Computed values

With r2SCAN, we obtain for Ag5ZnSb in P4/mmm a lattice constant a of 4.090 Å and a lattice constant c of 8.045 Å. With optB88-vdW, we obtain for Co2HfGe2 in Fmmm a calculated band gap of 0.0 eV. Calculations on Pt5InGe in P4/mmm with r2SCAN yield a density of states within about 0.4 eV of the Fermi level of 0.427 states/eV per atom. With r2SCAN0, we obtain for a neutral Sb-on-In antisite in In2Al5Sb7 in I-4m2 (28-atom cell) a calculated widest gap near the Fermi level of 1.149 eV and a calculated gap between filled and empty levels of 1.149 eV. Calculations on S substituting for O (site 3 of 3) in LaFe3B4O12 in R32 (8.33% S) with HSE06 (remark: not the ground state) yield a lattice constant a of 9.641 Å, a lattice constant c of 7.954 Å, a mean distance from the doped site to its nearest neighbour of 1.782 Å and a change in volume per atom of 5.800 %. Calculations on a NbVO5(100) slab in P4/nmm (13.5 Å thin film) with PBEsol yield an electron affinity of 5.7 eV. With optB88-vdW, we obtain for Ta3Nb4C7 in R-3m a density of states within about 0.4 eV of the Fermi level of 0.343 states/eV per atom. With r2SCAN, we obtain for Lu at the Sc position (Lu_Sc) (14-fold site) in Sc3Rh4Zn in R-3m (substituted fraction x = 1/12) (remark: doubtful: the k-mesh, or the interpolation on it, may be too coarse) a density of states within about 0.4 eV of the Fermi level of 0.303 states/eV per atom. With LDA, we obtain for Zr2CuS4 in I4_1/amd a density of states within about 0.4 eV of the Fermi level of 0.385 states/eV per atom. With r2SCAN, we obtain for O at the P position (O_P) (next to 4 Cu and 3 Zr) in Zr2Cu2P3 in P-1 (substituted fraction x = 1/12) a lattice constant a of 3.630 Å, a lattice constant b of 6.926 Å, a lattice constant c of 9.369 Å, a mean distance from the doped site to its 7 nearest neighbours of 2.552 Å and a change in volume per atom of -0.668 %. With HSE06, we obtain for Sb substituting for Ga in alpha-AgGaO2 in R-3m (1 in 7) a calculated widest gap near the Fermi level of 1.115 eV and a calculated gap between filled and empty levels of 0.000 eV. When undoped AgGaO2 (3-layer polytype, R-3m) is measured, the band gap is 2.5 eV (powder, diffuse reflectance). Calculations on Fe at the Ag position (Fe_Ag) in PtAg3 in Pm-3m (x_Fe = 16.7%) with r2SCAN yield a mean distance from the doped site to its 12 nearest neighbours of 2.840 Å and a change in volume per atom of -2.890 %. With PBEsol, we obtain for S substituting for O (4-fold site) in Rb2Li2ThO4 in C2/m (1 in 16) a substitution energy of 2.0 eV. With SevenNet-l3i5 (machine-learned potential), we obtain for NbTa7Mo in Imm2 a volume of 18 Å³ per atom. With PBEsol, we obtain for a Pb5SSe2Te2(100) slab in Imm2 (8.8 Å thin film) a surface energy of 0.3 J/m². Calculations on MnFe2Al3 in P4/mmm with PET-OMat-S (machine-learned potential) yield a shear modulus (Hill average) of 81.38 GPa, a Young's modulus (Hill average) of 207.8 GPa, an elastic constant C11 of 224.3 GPa, an elastic constant C12 of 111.8 GPa, an elastic constant C13 of 133.9 GPa and an elastic constant C33 of 190.3 GPa. Calculations on a CaPtGa2(010) slab in Cmcm (15.1 Å thin film) with r2SCAN yield a surface energy of 0.9 J/m². With r2SCAN, we obtain for Ag at the Mg position (Ag_Mg) in MgTiFe4 in F-43m (substituted fraction x = 1/4) (remark: doubtful) a substitution energy of 0.3 eV. With SOGGA, we obtain for PtNi3 in I4/mmm a density of states within about 0.2 eV of the Fermi level of 1.561 states/eV per atom, a spin polarisation near the Fermi level of -69.78 % and a largest spin moment on one atom of 0.730 μB. With vdW-DF3-opt1, we obtain for neutral interstitial C (C_i) in Hf2Zr2Al3 in Cmmm (28-atom cell, μi = μi(pure element)) (remark: doubtful: it includes the strain energy of another functional's geometry) a formation energy of 1.0 eV. With mBEEF, we obtain for a neutral Te-on-S antisite in Mg4STe3 in Pmm2 (32-atom cell) a calculated widest gap near the Fermi level of 2.985 eV and a calculated gap between filled and empty levels of 2.985 eV. Calculations on a Cu4MnTe4(001) slab in I-42m (17.7 Å thin film) with PBEsol yield a calculated band gap of 0.0 eV. Calculations on a MgYAu2Zn2(11-20) slab in P-3m1 (8.9 Å thin film) with LDA yield a density of states within about 0.2 eV of the Fermi level of 0.511 states/eV per atom. With r2SCAN, we obtain for an ultrathin sheet of CrPO5 in P4/n (2-layer slab) a net magnetic moment of 0.1 μB per atom. With r2SCAN, we obtain for Sn at the Ga position (Sn_Ga) (site 1 of 3) in Ca2IrPd3Ga4 in C222 (substituted fraction x = 1/12) a substitution energy of 0.3 eV. With HSE06, we obtain for a neutral vacancy on the Te sublattice (V_Te) (site 5 of 9) in Zn10STe9 in P1 (40-atom cell, μi = μi(pure element)) a formation energy of 3.2 eV. Calculations on Mn substituting for Mo (next to 4 Mo and 4 Nb) in Nb2WMo4 in R3m (1 in 16) with BEEF-vdW (remark: doubtful: it includes the strain energy of another functional's geometry) yield a substitution energy of 0.5 eV. Calculations on a (110)-oriented film of W2PtPd3 (~9 Å thick, indexed on the ordered crystal's axes, outermost Pd replaced by Ni) with PBEsol yield a density of states within about 0.2 eV of the Fermi level of 0.699 states/eV per atom. Calculations on the (010) surface of HfNbN2 in Pbcm (10.5 Å film) with PBEsol yield a work function of 3.5 eV. Calculations on a neutral vacancy on the Ga sublattice (V_Ga) in Na2Ga2SSe3 in C2 (48-atom cell, μi = μi(pure element)) with HSE06 (remark: doubtful: it includes the strain energy of another functional's geometry) yield a formation energy of 4.2 eV. With WC, we obtain for a Ca4Pd2Au(10-11) slab in R-3m (12.7 Å thin film) a work function of 2.7 eV. With PBEsol, we obtain for a Co4PtNi4(110) slab in I4/mmm (21.2 Å thin film) a surface energy of 3.0 J/m².